Q: What does DFT (r2SCAN) give for Li2Se (space group Pnma)?
A: The calculated least direct gap is 3.91 eV.

Task: estimate the DFT (r2SCAN) result for SrPt (space group P63/mmc).
Answer: formation energy -0.90 eV per atom

Q: What does DFT (r2SCAN) give for LaMgCuSb2 (space group P3m1)?
A: The formation energy is -0.75 eV per atom.

Task: estimate the DFT (LDA) result for Ba3N (space group P63/mcm).
Answer: magnetic moment 0.00 μB per atom

Q: What does hybrid DFT (HSE06) give for ordered Na1.5Li0.5TiO3 (space group P1) (remark: without LO-TO splitting)?
A: The highest zone-center phonon is 815 cm⁻¹.

Task: estimate the r2SCAN+rVV10 result for Nb4NiP (space group I422).
Answer: formation energy -0.61 eV per atom

Q: What does DFT (r2SCAN) give for NaYPt2Sb2 (space group P63/mmc)?
A: The density is 8.94 g/cm³, the cohesive energy is 4.46 eV/atom and the states at Fermi level is 0.622 per eV per atom.

Task: estimate the r2SCAN+rVV10 result for NbVO5 (space group Cmcm).
Answer: magnetic moment 0.00 μB per atom

Q: What does r2SCAN+rVV10, averaged at 300 K give for LiSr4B3N6 (space group Im-3m)?
A: The mean hole mass is 0.89 mₑ.

Task: estimate the DFT (r2SCAN) result for MgIn (space group Pm-3m).
Answer: density 5.06 g/cm³, energy above competing phases 40 meV/atom, cohesive energy 2.15 eV/atom and states at Fermi level 0.37 per eV per atom

Q: What does r2SCAN+rVV10 give for LaSb2 (space group Cmce)?
A: The field gradient Vzz at La is 4.36 10²¹ V/m², the asymmetry η of the gradient at La is 0.56 and the frequency of ¹³⁹La's highest NQR line is 4.50 MHz.

Q: What does HSE06+D3 give for ordered W0.5Mo0.5Te2 (space group P-6m2)?
A: The volume is 25.5 Å³ per atom.

Task: estimate the PBEsol, quasi-harmonic to first order result for Ga3Si5P2 (space group R3m).
Answer: mean linear thermal expansion from 300 to 1000 K by PBEsol 3.1 10⁻⁶/K, mean linear thermal expansion at 300 K by PBEsol 2.2 10⁻⁶/K, mean Grüneisen parameter at 300 K by PBEsol 0.31 and thermal pressure coefficient at 300 K by PBEsol 0.53 MPa/K

Task: estimate the r2SCAN+D4 result for 2H-CdI2.
Answer: volume 36.6 Å³ per atom
As measured, CdI2 (P3m1) has a volume of 35.47 Å³/atom (diffraction).

Q: What does DFT (r2SCAN) give for rock-salt YS?
A: The volume is 21.1 Å³ per atom.
Experimentally, it has a volume of 20.65 Å³/atom (diffraction).

Q: What does r2SCAN+rVV10 give for monoclinic Ca2Nb2O7?
A: The magnetic moment is 0.00 μB per atom.

Q: What does Boltzmann equation in r2SCAN give for PdP2O6 (space group Pmna)?
A: The mean lattice thermal conductivity at 300 K by the Boltzmann equation in r2SCAN is 14.94 W/(m K).

Task: estimate the r2SCAN+rVV10 result for AuSbO4 (space group Cmmm).
Answer: magnetic moment 0.00 μB per atom

Q: What does DFT (r2SCAN) give for ReOs (space group Pnma)?
A: The density is 21.82 g/cm³, the energy above competing phases is 8 meV/atom, the cohesive energy is 7.93 eV/atom and the states at Fermi level is 0.63 per eV per atom.

Q: What does Boltzmann equation in PET-MAD, on a structure that the potential relaxed and DFT didn't give for Tl2Cu2HfS4 (space group C2/m) (temperature: 300)?
A: The mean lattice thermal conductivity at 300 K by the Boltzmann equation in a learned potential is 0.72 W/(m K), the lattice thermal conductivity in its best direction at 300 K by the Boltzmann equation in a learned potential is 1.20 W/(m K), the lattice thermal conductivity in its worst direction at 300 K by the Boltzmann equation in a learned potential is 0.32 W/(m K), the ratio of the best direction's lattice thermal conductivity to the worst's at 300 K by the Boltzmann equation in a learned potential is 3.72, the mean lattice thermal conductivity with one isotope of each element at 300 K by the Boltzmann equation in a learned potential is 0.73 W/(m K) and the mean width of the phonons, as a share of their frequency, at 300 K by the Boltzmann equation in a learned potential is 6.3 %.

Q: What does hybrid DFT (HSE06) give for AuCrTeSe (space group R3m)?
A: The calculated least direct gap is 1.77 eV and the density is 7.40 g/cm³.

Q: What does r2SCAN+rVV10 give for Ti5AlC3H (space group R3m)?
A: The density is 4.32 g/cm³, the energy above competing phases is 18 meV/atom, the cohesive energy is 6.24 eV/atom and the states at Fermi level is 0.43 per eV per atom.

Task: estimate the DFT (PBE) result for ζ′-Au5Sn.
Answer: formation energy -0.04 eV per atom
In the lab, it shows a formation enthalpy of -34.8 kJ/mol, or -0.0601 eV/atom (ζ′, hcp).

Q: What does the learned potential PET-MAD, at its own relaxed structure and not DFT's give for Rh4Ir3B4 (space group P-6m2)?
A: The volume in a learned potential, at its own relaxed structure is 11.19 Å³ per atom, the formation energy in a learned potential, at its own relaxed structures is -0.144 eV per atom and the energy above rivals in a learned potential, at its own relaxed structures is 192 meV per atom.